When TiPdAu6 (C2/m) (+2% uniaxial strain along [100], other dimensions held) is calculated with EAM (force field), the strain energy per atom is 3.857 meV/atom and the tension-positive uniaxial stress is 3.526 GPa. We ran HSE06 on Ta4Nb3W (P4/mmm) (+1.6% uniaxial strain along [100]) and found that its calculated energy gap is 0.00 eV. When Rb2CaCl2I2 (I4/mmm) is calculated with PET-MAD-S 1.6 (machine-learned potential), the Voigt–Reuss–Hill shear modulus is 8.64 GPa, the Young's modulus (Voigt–Reuss–Hill average) is 21.95 GPa, the C11 is 42.08 GPa, the C12 is 9.27 GPa, the C13 is 4.84 GPa and the C33 is 26.56 GPa. We ran r²SCAN on UAu2Si2 (P4/nmm) (remark: not the ground state) and found that its heat of formation is -0.32 eV atom⁻¹. When HfAg5 (P4/mmm) is calculated with MACE-MPA-0 (machine-learned potential), the minimum optical phonon frequency ω_min at the Γ point (imaginary modes negative) is 53.33 1/cm. We ran LDA on L21 Ni2CuSn and found that its V/N is 12.5 Å^3/atom. When it is measured, the volume is 13.05 Å³/atom (diffraction). We ran PBEsol on matlockite-type BaFI (P4/nmm) and found that its V/N is 28.0 Å^3/atom. When it is measured, the volume is 28.74 Å³/atom (diffraction). When CaZrO3 (P4/mbm) is calculated with rigid-ion Morse (force field), the V/N is 13.4 Å^3/atom. When CaZrO3 (Pm-3m) is measured, the volume is 12.99 Å³/atom (diffraction). When La3FeInS7 (P63) is calculated with HSE06 (remark: not the ground state), the largest on-site spin moment is 3.512 μB. We ran HISS on Mn2CrGeS6 (R3) and found that its net spin moment is 1.20 Bohr magnetons per atom. We ran r²SCAN on Pd6CdSb (P4/mmm) and found that its electronic density of states near the Fermi level (within about 0.2 eV) is 0.627 states/eV per atom. We ran AM05 on B1 CdTe (+0.75% biaxial strain in the (110) plane) and found that its calculated energy gap is 0.00 eV. When unstrained CdTe (cubic, F-43m) is measured, the band gap is 1.44 eV (direct). When TiV2NiSi2 (R-3m) is calculated with PET-OMat-S (machine-learned potential), the V/N is 15.6 Å^3/atom. We ran HSE06 on Nb3Se4 (P63/m) and found that its heat of formation is -1.06 eV atom⁻¹. We ran r²SCAN on Ba2AsTaO6 (Fm-3m) and found that its heat of formation is -2.72 eV atom⁻¹. We ran PET-OMat-S (machine-learned potential) on Ag2CuIn4 (C2/m) and found that its V/N is 22.1 Å^3/atom.